Calculated properties

1. CsAu$_{2}$Bi$_{2}$ [P2$_{1}$/m, #11]: r²SCAN+rVV10 volume 30 Å³/atom
2. Zr$_{3}$AsTe$_{3}$ [P6$_{3}$/m, #176]: r²SCAN+rVV10 volume 29 Å³/atom
3. Mn$_{2}$FeSn$_{3}$ [Cmmm, #65]: r²SCAN+rVV10 volume 19 Å³/atom
4. HfP2S6 [Fdd2]: hybrid DFT (HSE06) volume 29 Å³/atom
5. Ag$_{4}$Cd$_{3}$Sn$_{2}$Se$_{9}$ [P1, #1], spin polarisation off: r²SCAN+rVV10 volume 28 Å³/atom
6. perovskite HoScO$_{3}$: r²SCAN+rVV10 volume 12 Å³/atom [experimental value: volume = 12.26 Å³/atom (diffraction)]
7. Th$_{2}$CN [P4/mmm, #123], spin polarisation off: DFT (r2SCAN) volume 18 Å³/atom
8. rock-salt CaTe: DFT (r2SCAN) volume 33 Å³/atom [experimental value: volume = 31.93 Å³/atom (diffraction)]
9. NaCu(SO$_{4}$)F [C2/c, #15]: r²SCAN+U volume 12 Å³/atom
10. HfSnO$_{4}$ [I4$_{1}$/a, #88]: r²SCAN+rVV10 volume 11 Å³/atom
11. BeGeP$_{2}$ [I$\bar{4}$2d, #122]: r²SCAN+rVV10 volume 17 Å³/atom
12. Mn$_{2}$Ge$_{3}$O$_{8}$ [C2/m, #12]: hybrid DFT (HSE06) volume 11 Å³/atom
13. half-Heusler YPtBi: r²SCAN+rVV10 volume 25 Å³/atom
14. Nb$_{3}$Be$_{2}$B$_{4}$ [C2/m, #12]: DFT (r2SCAN) volume 10 Å³/atom
15. PdAu$_{2}$Se [Cmcm, #63]: DFT (r2SCAN) volume 19 Å³/atom
16. Mg$_{2}$GaSbN$_{4}$ [Pc, #7]: r²SCAN+rVV10 volume 13 Å³/atom
17. CeSi2 [I41/amd]: DFT (r2SCAN) volume 20 Å³/atom
18. Ag$_{2}$HgGeTeSe$_{3}$ [P1, #1]: DFT (r2SCAN) volume 28 Å³/atom
19. Sn$_{2}$Te$_{3}$ [R$\bar{3}$m, #166]: HSE06+D3 volume 29 Å³/atom
20. Ag$_{8}$Zn$_{4}$In [C2/m, #12]: DFT (r2SCAN) volume 17 Å³/atom
21. tetradymite (Bi2Te2S) [R-3m]: rev-vdW-DF2 volume 32 Å³/atom [experimental value: volume = 32.48 Å³/atom (diffraction)]
22. Sr$_{2}$SiS$_{4}$ [P2$_{1}$/m, #11]: r²SCAN+rVV10 volume 24 Å³/atom
23. Sc$_{2}$Pt$_{5}$Ga [Pbam, #55]: DFT (r2SCAN) volume 16 Å³/atom
24. NaTbP$_{2}$S$_{6}$ [P$\bar{1}$, #2]: r²SCAN+rVV10 volume 22 Å³/atom